At the DFT-PBEsol level, diboron triselenide (space group Cmc2_1, orthorhombic) shows a calculated smallest direct gap of 1.595 eV.
At the B1WC level, Mg4STe3 (space group Amm2, orthorhombic) shows a calculated smallest direct gap of 2.512 eV.
At the hybrid DFT (HSE06) level, Hg2Cd2Se3Te (space group Pm, monoclinic) (ε_biax = -0.75% in the (100) plane) shows a calculated smallest direct gap of 0.330 eV.
At the HSEsol level, the cesium potassium lithium telluride CsKLi2Te2 (space group P4mm, tetragonal) shows a calculated smallest direct gap of 3.022 eV.
At the DD-r2SCANH level, K2Na2SnO4 (space group C2/m) shows a calculated smallest direct gap of 4.218 eV.
In experiments on unstrained Ba3Lu4O9 (R3), the band gap is 5.64 eV (powder, diffuse reflectance). According to DFT (r2SCAN), the barium lutetium oxide Ba3Lu4O9 (space group R32, rhombohedral) (ε_biax = +1% in the (0001) plane) has a calculated smallest direct gap of 3.554 eV.
At the hybrid DFT (HSE06) level, CsRbSn2O3 (space group C2) shows a calculated smallest direct gap of 2.186 eV.
At the DD-RSH-CAM level, Sn3S2Se4 (space group P3m1) (-1% uniaxial strain along [0001]) shows a calculated smallest direct gap of 1.851 eV.
According to hybrid DFT (HSE06), Mg3Cd3Zn2O8 (space group P4mm) has a calculated smallest direct gap of 2.925 eV and a hole mass (harmonic mean over directions) of 0.675 m_e.
According to DFT (LDA), CuAl3As2S2 (space group P-4m2) has a calculated smallest direct gap of 1.209 eV.
At the evGW0@r2SCAN level, RbCsCaH4 (space group I4mm) shows a calculated smallest direct gap of 6.194 eV.
According to r2SCAN+D3(BJ)-ATM, Al4PAsSb2 (space group P3m1, trigonal) has a calculated smallest direct gap of 0.796 eV.
Experimentally, MgZnO2 (alloy, P63mc) has a band gap of 4.5 eV (film). At the r2SCAN0 level, the magnesium zinc oxide MgZnO2 (space group Cmmm, orthorhombic) (under biaxial strain of +1.5% in the (001) plane, other dimensions fixed) shows a calculated smallest direct gap of 4.739 eV.
According to TM, HgInPTe (space group R3m, rhombohedral) (in the HgInPSe lattice) (remark: doubtful: the gap is so narrow that the bands may be crossed or inverted) has a calculated smallest direct gap of 0.113 eV.
At the LDA+SOC level, boron monoselenide (space group P-3m1, trigonal) shows a calculated smallest direct gap of 2.844 eV.
According to DFT (r2SCAN), BaSr2I6 (space group R-3m) has a calculated smallest direct gap of 4.316 eV.
According to PBE0+SOC, Ga3PAsSb (space group C222_1, orthorhombic) has a calculated smallest direct gap of 1.814 eV.
According to HSE06+D3(BJ), TeSe3O8 (space group Ama2, orthorhombic) (-1% uniaxial deformation along [010]) has a calculated smallest direct gap of 4.888 eV, an energy relative to the unstrained cell of 0.145 meV/atom and a uniaxial stress, positive in tension of -0.314 GPa.
At the PBEsol+D3(BJ) level, Sr3SeTe2 (space group P-3m1, trigonal) shows a calculated smallest direct gap of 2.360 eV.
According to GW (G₀W₀@r2SCAN), Pb6CdSe7 (space group I4/mmm) (-1% biaxial strain in the (110) plane) has a calculated smallest direct gap of 0.877 eV.
At the DFT-PBEsol level, Li2ClBr (space group P-4m2, tetragonal) (P = 2 GPa) shows a calculated smallest direct gap of 5.272 eV.
When unstrained AgGaTe2 (chalcopyrite, I-42d) is measured, the band gap is 1.32 eV (direct). According to hybrid DFT (HSE06), AgGaTe2 (space group I-42d) (-2.25% uniaxial strain along [110], other dimensions held) has a calculated smallest direct gap of 1.278 eV, an energy relative to the unstrained cell of 3.716 meV/atom and a uniaxial stress, positive in tension of -1.739 GPa.
When unstrained HfSe2 (1T, P-3m1) is measured, the smallest direct gap is 2.02 eV (reflectivity). At the TASK level, 1T-hafnium(IV) selenide (under biaxial strain of +1.5% in the (0001) plane, other dimensions fixed) shows a calculated smallest direct gap of 2.245 eV.
At the r2SCAN+D4 level, the gallium aluminum nitride GaAlN2 (space group Cm, monoclinic) (+1.5% uniaxial deformation along [100]) shows a calculated smallest direct gap of 3.392 eV.
At the RS-DDH level, ZnO2 (space group Pa-3) (+3% biaxial strain in the (001) plane) shows a calculated smallest direct gap of 5.359 eV.
According to TM, Ga2AlP2Sb (space group I-4m2, tetragonal) (P = 4.5 GPa) (remark: doubtful: the cell may not be fully relaxed) has a calculated smallest direct gap of 0.652 eV.
At the TASK level, barium aluminum tantalate (space group P4/mmm, tetragonal) shows a calculated smallest direct gap of 2.158 eV.
At the HSE06+D3 level, YFI2 (space group P6_3/mmc, hexagonal) (under biaxial strain of +3% in the (11-20) plane, other dimensions fixed) shows a calculated smallest direct gap of 3.688 eV, an energy relative to the unstrained cell of 6.386 meV/atom and a mean in-plane stress, positive in tension of 1.168 GPa.
At the DFT-PBEsol level, the aluminum tungsten oxide Al6WO12 (space group R-3, rhombohedral) shows a calculated smallest direct gap of 3.256 eV.
According to PBE0, Cd3Se2Te (space group P3m1, trigonal) has a calculated smallest direct gap of 1.605 eV.
At the r2SCAN+SOC level, KTlTeSe4 (space group Cm, monoclinic) (under biaxial strain of +2.4% in the (001) plane, other dimensions fixed) shows a calculated smallest direct gap of 1.114 eV.
As measured, unstrained HfO2 (phase not stated) has a smallest direct gap of 5.9 eV. According to DFT (LDA), hafnium(IV) oxide (space group P4_2/nmc, tetragonal) (+5.4% shear, axes [001] and [110]) has a calculated smallest direct gap of 4.668 eV.